{"formula": "SrZrF6", "sg": "Fm-3m", "xc": "HSE06", "lattice constant a [Å]": 8.876, "density [g/cm³]": 2.782, "mean distance to the nearest neighbour [Å]": 2.065}
{"formula": "K2AgSb", "sg": "Cmcm", "xc": "r2SCAN", "lattice constant a [Å]": 10.49, "lattice constant b [Å]": 8.334, "lattice constant c [Å]": 6.269, "density [g/cm³]": 3.731, "mean distance to the nearest neighbour [Å]": 3.141, "shortest distance from Sb to its first shell of neighbours [Å]": 2.702}
{"formula": "TaRu3Ge2", "sg": "P4/mmm", "case": "uniaxial strain ε = -0.8% along [001]", "xc": "PBEsol", "lattice constant a [Å]": 3.001, "lattice constant c [Å]": 9.377, "density [g/cm³]": 12.37, "mean distance to the nearest neighbour [Å]": 2.601, "shortest distance from Ge to its first shell of neighbours [Å]": 2.564, "longest distance from Ge to its first shell of neighbours [Å]": 2.607}
{"formula": "InNbO4", "sg": "P2/c", "xc": "r2SCAN", "lattice constant a [Å]": 4.862, "lattice constant b [Å]": 5.804, "lattice constant c [Å]": 5.158, "density [g/cm³]": 6.201, "mean distance to the nearest neighbour [Å]": 1.956, "β of the conventional cell [°]": 91.03, "lab value": "a = 4.836, b = 5.771, c = 5.144 Å (powder X-ray diffraction, on the paper's own axes)"}
{"formula": "Ge4S2SeTe", "sg": "Cm", "case": "under 1.5 GPa", "xc": "PBEsol", "lattice constant a [Å]": 6.904, "lattice constant b [Å]": 3.889, "lattice constant c [Å]": 12.83, "density [g/cm³]": 5.513, "mean distance to the nearest neighbour [Å]": 2.580, "shortest distance from S to its first shell of neighbours [Å]": 2.500}
{"formula": "MgCd2SeSTe", "sg": "Cm", "case": "under biaxial strain of +1% in the (001) plane", "xc": "HSE06", "lattice constant a [Å]": 14.51, "lattice constant b [Å]": 4.392, "lattice constant c [Å]": 6.065, "density [g/cm³]": 4.632, "mean distance to the nearest neighbour [Å]": 2.573, "shortest distance from Mg to its first shell of neighbours [Å]": 2.457}
{"formula": "Y2ZrC3", "sg": "C2/m", "xc": "r2SCAN", "lattice constant a [Å]": 6.033, "lattice constant b [Å]": 3.489, "lattice constant c [Å]": 8.657, "density [g/cm³]": 5.560, "mean distance to the nearest neighbour [Å]": 2.439, "mean distance from C to its 6 nearest neighbours [Å]": 2.479}
{"formula": "HfZrSe2Te2", "sg": "P-3m1", "case": "under biaxial strain of +0.5% in the (0001) plane", "xc": "r2SCAN+D3(BJ)", "lattice constant a [Å]": 3.864, "lattice constant c [Å]": 13.04, "density [g/cm³]": 6.722, "mean distance to the nearest neighbour [Å]": 2.789, "shortest distance from Hf to its first shell of neighbours [Å]": 2.693, "longest distance from Hf to its first shell of neighbours [Å]": 2.693}